| compound | space group | system | measured | functional | remark | result |
|---|---|---|---|---|---|---|
| monoclinic ordered Sn0.5Ge0.5 | C2/m | - | - | revTPSS | - | volume per atom 22.5 Å³/atom |
| Ir3AlB | R-3m | - | - | PBEsol | - | average DOS within approximately ±0.2 eV of the Fermi level 0.624 states/eV per atom |
| tetragonal Ir4Ni5 | I4/mmm | - | - | r2SCAN | - | net magnetic moment μ 0.44 μ_B/atom |
| rhombohedral Ti3V3Ir2 | R32 | - | - | MACE-MPA-0 (machine-learned potential) | - | volume per atom 14.3 Å³/atom |
| monoclinic In2Sc3GaN6 | Pm | - | - | HSE06 | - | computed minimum direct band gap 2.631 eV; reciprocal of the direction-averaged inverse hole effective mass 0.471 m0 |
| rhombohedral NaRhSe2 | R-3m | - | - | LDA | - | volume per atom 19.7 Å³/atom |
| trigonal IrRhCoCu | P3m1 | UUDD spin arrangement | - | PBEsol | - | average DOS within approximately ±0.4 eV of the Fermi level 1.470 states/eV per atom; largest on-site spin moment 1.370 μB |
| RuN3O3Br | P63mc | - | - | EV93 | doubtful | mean electronic dielectric constant ε_∞ 3.156; long-wavelength refractive index n_∞ averaged over polarisation directions 1.776 |
| tetragonal KBaI2Br | P4/mmm | P = 1.5 GPa | - | BLYP+D3 | - | volume per atom 49.2 Å³/atom |
| cubic RuRhPtAl | F-43m | - | - | SOGGA | - | wavenumber of the lowest-lying optical phonon at the Brillouin zone centre (negative if imaginary) 93.77 cm^-1 |
| Rb2LaBiTe4 | P2/m | at 1 GPa | - | PBEsol | - | bulk modulus 32 GPa |
| trigonal InBi4Se7 | P-3m1 | (0001) biaxial strain, ε = -1% | - | r2SCAN-L | - | computed band gap E_g 0.00 eV |
| Au2CuAlTe4 | P1 | - | - | rev-vdW-DF2 | doubtful: it includes the strain energy of another functional's geometry | ΔE relative to the I-42m configuration 3.994 meV atom⁻¹ |
| monoclinic Mg3Sn3Se4Te2 | C2/m | - | - | r2SCAN | - | average DOS within approximately ±0.4 eV of the Fermi level 0.057 states/eV per atom |
| low quartz (silicon dioxide) | - | applied [11-20]–[0001] shear of +2.4% | unstrained SiO2 (P42/mnm): optical gap 8.75 eV (single crystal, 290 K, optical absorption threshold) | HLE17 | - | computed minimum direct band gap 7.388 eV |
| YSb2O4Cl | P4/mmm | - | - | MGGAC | - | electron band mass 0.29 m0 |
| rhombohedral ordered GeS0.2Se0.4Te0.4 | R-3m | P = 3 GPa | - | MACE-MPA-0 (machine-learned potential) | - | volume per atom 22.7 Å³/atom |
| rhombohedral cadmium hafnate | R-3 | lattice parameters set to CaHfO3 values | - | PBEsol | - | bulk modulus 141 GPa |
| monoclinic Na3Mn2BiO6 | C2/m | - | - | CHGNet 0.3.0 (machine-learned potential) | - | volume per atom 12.8 Å³/atom |
| orthorhombic PtCu3Al | Imm2 | applied [001]–[100] shear of +3.38% | - | HSE06 | - | average DOS within approximately ±0.2 eV of the Fermi level 0.252 states/eV per atom; E_strain 1.982 meV atom⁻¹; shear stress 1.456 GPa |
| cubic Ce3Te4 | I-43d | - | formation enthalpy -1140 kJ/mol (calorimetry) | LDA | - | ΔH_f -1.34 eV/atom |
| cubic AuGeSb | F-43m | - | - | LDA | - | average DOS within approximately ±0.2 eV of the Fermi level 0.268 states/eV per atom; mean Fermi velocity ⟨v_F⟩ 7.881 10⁵ m/s |
| monoclinic ZrTaSn2S8 | P2/m | under biaxial strain of +2.4% in the (100) plane, other dimensions fixed | - | r2SCAN+D3(BJ) | - | average DOS within approximately ±0.4 eV of the Fermi level 0.208 states/eV per atom; E_strain 8.694 meV atom⁻¹; mean in-plane normal stress in the tension-positive convention 2.544 GPa |
| α-PbO2 | Pbcn | - | formation enthalpy -265.95 kJ/mol, or -0.9188 eV/atom (α (columbite type)) | r2SCAN | - | ΔH_f -1.00 eV/atom |
| tetragonal Nb3Al2 | P4/mbm | P = 5 GPa | - | PBEsol | - | average DOS within approximately ±0.2 eV of the Fermi level 0.390 states/eV per atom |
| Ta5Al | Cmmm | - | - | SCAN | - | computed band gap E_g 0.00 eV |
| trigonal CoNi4Al5 | P3m1 | - | - | PBEsol | - | average DOS within approximately ±0.2 eV of the Fermi level 0.695 states/eV per atom; spin polarization near the Fermi level -21.80 %; largest on-site spin moment 1.105 μB |
| tetragonal TiPt5P | P4/mmm | (001) biaxial strain, ε = +3% | - | MS2 | - | computed band gap E_g 0.00 eV |
| orthorhombic BaAuO2 | Cmmm | - | - | GAM | - | volume per atom 19.0 Å³/atom |
| delafossite silver indium oxide | R-3m | - | - | PBEsol | - | c33 317.0 GPa; c44 11.20 GPa; Voigt-Reuss-Hill Poisson ratio ν_VRH 0.384 |
| beta-manganese(IV) oxide | P4_2/mnm | (001) biaxial strain, ε = +1.5% | - | HSE06 | - | net magnetic moment μ 0.00 μ_B/atom |
| tetragonal GdCoAl5 | P4/mmm | - | - | r2SCAN | - | net magnetic moment μ 1.01 μ_B/atom |